{"formula": "Rh3P3I5Cl", "sg": "P31m", "xc": "vdW-DF2", "heat of formation [eV atom⁻¹]": -0.5}
{"formula": "K4ZnSb2", "sg": "R-3m", "xc": "hybrid DFT (HSE06)", "bulk modulus K [GPa]": 13}
{"formula": "Nb3Ge5As", "sg": "C2", "xc": "r2SCAN+SOC", "volume [Å³ per atom]": 16}
{"formula": "Tl3H2F", "sg": "I4/mmm", "xc": "vdW-DF", "volume [Å³ per atom]": 25}
{"formula": "Ti3MoNi2", "sg": "P4/mmm", "xc": "SevenNet-l3i5 (machine-learned potential)", "volume [Å³ per atom]": 14}
{"formula": "Ti3V3C5N", "sg": "P4/mmm", "xc": "DFT-PBEsol", "DOS within ~0.4 eV of EF [states/eV per atom]": 0.453}
{"formula": "BeZnGeTe4", "sg": "I-4", "xc": "PET-MAD-S 1.6 (machine-learned potential)", "remark": "without LO-TO splitting", "highest phonon wavenumber at q = 0 (without LO–TO splitting) [1/cm]": 430}
{"formula": "VW3Se7Te", "sg": "P3m1", "xc": "rVV10", "bulk modulus K [GPa]": 48}
{"formula": "CaCdZn2S4", "sg": "Amm2", "case": "-1.5% strain applied along the [100] axis", "xc": "DFT (r2SCAN)", "strain energy [meV/atom]": 1.053, "longitudinal stress in uniaxial tension (+) or compression (−) [GPa]": -0.968}
{"formula": "KNbO3", "sg": "R-3", "measured": "KNbO3 (Amm2): electronic permittivity 4.69, refractive index 2.33 (at 633 nm), size of the birefringence 0.1478 (single crystal)", "xc": "DFT-PBEsol", "lowest q = 0 optical phonon frequency ν_opt (minus sign if imaginary) [1/cm]": 114.1, "average ε∞": 3.853, "static refractive index n(0) averaged over directions": 1.963, "birefringence (ne − no)": -0.353}
{"formula": "ferroelectric LiNbO3", "sg": "R3c", "case": "-1% biaxial strain in the (0001) plane", "measured": "unstrained LiNbO3 (R3c): volume 10.63 Å³/atom (293 K, diffraction)", "xc": "DFT (r2SCAN)", "volume [Å³ per atom]": 10}
{"formula": "TaSi2C3", "sg": "P3m1", "case": "in the TiSi2C3 lattice", "xc": "hybrid DFT (HSE06)", "calculated E_gap [eV]": 0.0}
{"formula": "BaAg2Si2", "sg": "I4/mmm", "case": "+2% biaxial strain in the (110) plane", "xc": "DFT-PBEsol", "volume [Å³ per atom]": 21}
{"formula": "Fe3GaSn2", "sg": "P6/mmm", "xc": "DFT (r2SCAN)", "net spin moment [μB per atom]": 0.0}
{"formula": "Ca2YS3", "sg": "P-3m1", "xc": "optB88-vdW", "volume [Å³ per atom]": 22}
{"formula": "TiTaV2Ge2", "sg": "P4mm", "xc": "hybrid DFT (HSE06)", "elastic modulus C33 [GPa]": 386.5, "elastic modulus C44 [GPa]": 74.57, "ν (Hill average)": 0.331}
{"formula": "Zn2SeTe", "sg": "P3m1", "case": "under an applied pressure of 2 GPa", "measured": "ZnSe0.5Te0.5 (alloy, F-43m) at ambient pressure: band gap 2.12 eV", "xc": "LAK", "calculated E_gap [eV]": 1.4}
{"formula": "Ru2B", "sg": "Pnnm", "xc": "DFT (r2SCAN)", "volume [Å³ per atom]": 12}
{"formula": "AgAlGeSe4", "sg": "I-4", "xc": "DFT-PBEsol", "volume [Å³ per atom]": 24}
{"formula": "HfTaO4", "sg": "I4_1md", "xc": "DFT (LDA)", "remark": "doubtful: it includes the strain energy of another functional's geometry", "heat of formation [eV atom⁻¹]": -3.4}
{"formula": "TiTa2Ru", "sg": "Immm", "xc": "AM05", "heat of formation [eV atom⁻¹]": -0.3}
{"formula": "KAgZn3O4", "sg": "Cm", "xc": "DFT (r2SCAN)", "remark": "without LO-TO splitting", "highest phonon wavenumber at q = 0 (without LO–TO splitting) [1/cm]": 603}
{"formula": "Lu2TeH4", "sg": "R-3m", "xc": "AM05", "electron band mass [m_0]": 0.58}
{"formula": "Zn4Cu", "sg": "I4/mmm", "case": "in the Pt4Cu lattice", "xc": "DFT-PBEsol", "DOS within ~0.2 eV of EF [states/eV per atom]": 0.290}